First-principles data

Formula	Symmetry	Case	Method	Remark	Result	experiment
Zr₂AuZn	Cmmm	-	PET-OMat-S (machine-learned potential)	-	minimum optical phonon frequency ω_min at the Γ point (imaginary modes negative) 44.52 cm^-1	-
cadmium diphosphide	I4₁22	-	r²SCAN	-	minimum optical phonon frequency ω_min at the Γ point (imaginary modes negative) 65.85 cm^-1; direction-averaged lattice contribution to the thermal conductivity at 300 K 5.498 W m-1 K-1; in-plane (⊥ c) lattice thermal conductivity at 300 K 4.599 W m-1 K-1; c-axis component of the lattice thermal conductivity tensor at 300 K 7.295 W m-1 K-1; orientation-averaged phonon thermal conductivity at 300 K for isotopically pure material 5.600 W m-1 K-1	CdP2 (P43212): thermal conductivity = 15 W/(m K) (single crystal, 300 K)
PTeSe	C2/m	-	GGA-PBEsol	-	minimum optical phonon frequency ω_min at the Γ point (imaginary modes negative) 57.71 cm^-1	-
Ta₂CO	P4/mmm	at the lattice parameters of Zr₂CO	r²SCAN	-	minimum optical phonon frequency ω_min at the Γ point (imaginary modes negative) -235.8 cm^-1	-
Tl₂PdO₂	Cmc2₁	-	r²SCAN	-	minimum optical phonon frequency ω_min at the Γ point (imaginary modes negative) 10.91 cm^-1	-
Ba₂CdWO₆	I4/m	-	HSE	doubtful: two programs disagree under PBEsol	minimum optical phonon frequency ω_min at the Γ point (imaginary modes negative) 29.04 cm^-1	-
HfWSn	I4/mmm	-	N12	-	minimum optical phonon frequency ω_min at the Γ point (imaginary modes negative) 68.09 cm^-1	-
BeO2	Pa-3	-	HSE	-	minimum optical phonon frequency ω_min at the Γ point (imaginary modes negative) 353.1 cm^-1	-
rhombohedral lanthanum gallate	-	pressurized to 10 GPa	GGA-PBEsol	-	minimum optical phonon frequency ω_min at the Γ point (imaginary modes negative) 16.89 cm^-1	-
H3OI	R3m	on the lattice of H3OBr	HSE06+D3	-	minimum optical phonon frequency ω_min at the Γ point (imaginary modes negative) 190.2 cm^-1	-
Sc₅SbAs₄	Immm	-	PET-OMAD-S (machine-learned potential)	-	minimum optical phonon frequency ω_min at the Γ point (imaginary modes negative) 65.06 cm^-1	-
Pd₅Si	R32	-	PET-OMat-S (machine-learned potential)	-	minimum optical phonon frequency ω_min at the Γ point (imaginary modes negative) -50.08 cm^-1	-
TiW2C2	Immm	-	SevenNet-l3i5 (machine-learned potential)	-	minimum optical phonon frequency ω_min at the Γ point (imaginary modes negative) 103.2 cm^-1	-
K₂V₂Br₅Cl	Amm2	at the lattice parameters of Rb₂V₂Br₅Cl	r²SCAN	-	minimum optical phonon frequency ω_min at the Γ point (imaginary modes negative) -32.77 cm^-1	-
Mn2B2Si	Cmmm	-	GGA-PBEsol	-	minimum optical phonon frequency ω_min at the Γ point (imaginary modes negative) 184.5 cm^-1	-
BaCaSe₂O₆	R-3	-	HSE	-	minimum optical phonon frequency ω_min at the Γ point (imaginary modes negative) 65.85 cm^-1	-